DFT results

[MACE-MPA-0 (machine-learned potential)] ordered Ge0.0625Si0.9375 (space group Cm, No. 8), V_Si^× (site 8 of 15), Si-rich case, periodic cell with 48 atoms: formation enthalpy = 2.34 eV
[r²SCAN+rVV10] AlGa2B3N3P3 (space group P-62m, No. 189): calculated Eg = 0.53 eV
[DFT-HSE06] rhombohedral graphite (carbon), two-dimensional structure, 4-layer: vacuum work function = 4.31 eV; vs expt.: C (graphene, P63/mmc): work function 4.34 eV (monolayer, film)
[HSE06@PBE] wurtzite zinc telluride (space group P63mc, No. 186), (10-10) surface, 14.8 Å thick: electron affinity χ = 3.13 eV; vs expt.: ZnTe (F-43m): electron affinity 3.53 eV
[HSE06@PBE] coesite (SiO2) (space group C2/c): calculated largest gap near EF = 7.702 eV, calculated gap between the highest occupied and lowest unoccupied levels = 7.702 eV; vs expt.: SiO2 (quartz, P3121): band gap 9.0 eV (approximate)
[DFT-r2SCAN] SnSi2Ge3 (space group I-4m2, No. 119), V_Si^×, +1% biaxial (001) strain, 54-atom supercell, elemental reference states (remark: doubtful): formation enthalpy = 2.20 eV
[DFT-PBEsol] Pt3Al (space group P4/mbm, No. 127): average DOS within approximately ±0.4 eV of the Fermi level = 0.527 states/eV per atom
[PET-MAD-S 1.6 (machine-learned potential)] Li7Ag2N3 (space group R-3m, No. 166): ΔEf = -0.30 eV atom⁻¹
[DFT (LDA)] trigonal elemental selenium, H_i^×, simulation box of 27 atoms (remark: doubtful): total spin magnetic moment of the cell = 0.111 μB, maximum local spin moment = 0.021 μB
[DFT-PBEsol] VWN2 (space group Pmm2, No. 25), Ti_V, 1 out of 8: average DOS within approximately ±0.4 eV of the Fermi level = 0.408 states/eV per atom
[SCAN] BaSrNb2O6 (space group P4/mmm), N substituting for O (site 3 of 3), 8.33% N: average DOS within approximately ±0.4 eV of the Fermi level = 0.216 states/eV per atom
[DFT-PBE] Au2Tl3Ga (space group Fmm2, No. 42) (remark: doubtful: the cell and its end members may not have kept one structure): formation energy referenced to the I4/mcm phases of AuTl2 and AuGa2 = 38.24 meV per atom
[PET-OMAD-S (machine-learned potential)] Sn4Te5SSe2, two-dimensional structure: ΔE_mix vs. isostructural 2D Sn2S3Se and 2D Sn2Te3Se = 14.92 meV per atom
[HSE06@PBE] 10H-lead diiodide, two-dimensional structure, 2-layer: valence band maximum below the vacuum level = 6.76 eV
[DFT (LDA)] PtNiAl2 (space group Pmn21, No. 31), (100) surface, 4.1 Å thick (remark: doubtful: it includes the strain energy of another functional's geometry): surface energy per unit area = 2.06 J/m2
[DFT-PBEsol] Si3GeSn2 (space group P3m1, No. 156), (11-20) surface, H-passivated thin film, t = 8.2 Å: valence band maximum below the vacuum level = 4.52 eV